Task: estimate the hybrid DFT (HSE06) result for GeNi2Si3V2 (#99).
Answer: volume 12.1 Å³ per atom

Task: estimate the WC result for Co2Fe2Ni2Pd (#8) (R3m order with 0% unlike pairs).
Answer: computed band gap 0.00 eV

Q: What does DFT-PBEsol give for Fe5Ga4Si (P4/mmm)?
A: The lowest optical phonon at the zone centre (negative if imaginary) is 86.50 cm⁻¹.

Q: What does r²SCAN+rVV10 give for Sb4Se2S3 (C2/c) (remark: doubtful)?
A: The mean electron effective mass is 0.70 electron masses.

Task: estimate the PET-MAD-S 1.6+D3(BJ) (machine-learned potential) result for C4H8N2O2Se (P-1) (-1% biaxial strain in the (010) plane).
Answer: volume 9.6 Å³ per atom

Task: estimate the hybrid DFT (HSE06) result for Au4Ge3SiY4 (#8) (+2.4% biaxial strain in the (010) plane, other dimensions held).
Answer: computed band gap 0.00 eV

Task: estimate the PBE0@PBE result for rosiaite (lead metaantimonate).
Answer: computed smallest direct gap 4.407 eV

Q: What does HSE06+D3 give for AlGaSe2 (#8) (on the lattice of AlGaTe2)?
A: The mean electron effective mass is 0.19 electron masses.

Task: estimate the DFT (r2SCAN) result for HgIn4Sb4Se (#160) (+0.8% uniaxial strain along [11-20]).
Answer: energy relative to the unstrained cell 0.341 meV/atom and uniaxial stress, positive in tension 0.418 GPa

Q: What does SCAN give for AlNb4Ru5 (#123) (remark: doubtful: it includes the strain energy of another functional's geometry)?
A: The formation energy is -0.40 eV per atom.

Q: What does DFT-PBEsol give for Ni2In-type calcium hydride (#194) (started as P63/mmc)?
A: The volume is 10.7 Å³ per atom.
Experimentally, CaH2 (Pnma) has a volume of 12.23 Å³/atom (293 K, diffraction).

Task: estimate the rVV10 result for NbWMoSe6 (Cm) (at 3 GPa).
Answer: volume 20.5 Å³ per atom